DFT results

Crystal, Symmetry, System, Functional, Remark, Result, expt.
K3NaMnCl6 (potassium sodium manganese chloride), R-3c, FM state, DFT (LDA), -, atomic volume 23.5 Å³ per atom, K3NaMnCl6 (R-3c): volume 26.80 Å³/atom (diffraction)
w-boron nitride, P63mc, -, non-SCC DFTB (tight binding), -, lowest optical-branch frequency at the BZ center (negative for an imaginary mode) 461.6 cm⁻¹, -
HfZrCN, R3m, "(10-10) biaxial strain, ε∥ = -3.6%, ε⊥ = 0", CHGNet 0.3.0 (machine-learned potential), -, strain energy per atom 56.95 meV per atom; ⟨σ∥⟩ (tension positive) -22.84 GPa, -
WTiSi2, Pm, -, PET-MAD-S 1.6 (machine-learned potential), doubtful: it relaxed to a cell whose proportions differ from the given one's by over 8%, heat of formation -0.40 eV/atom, -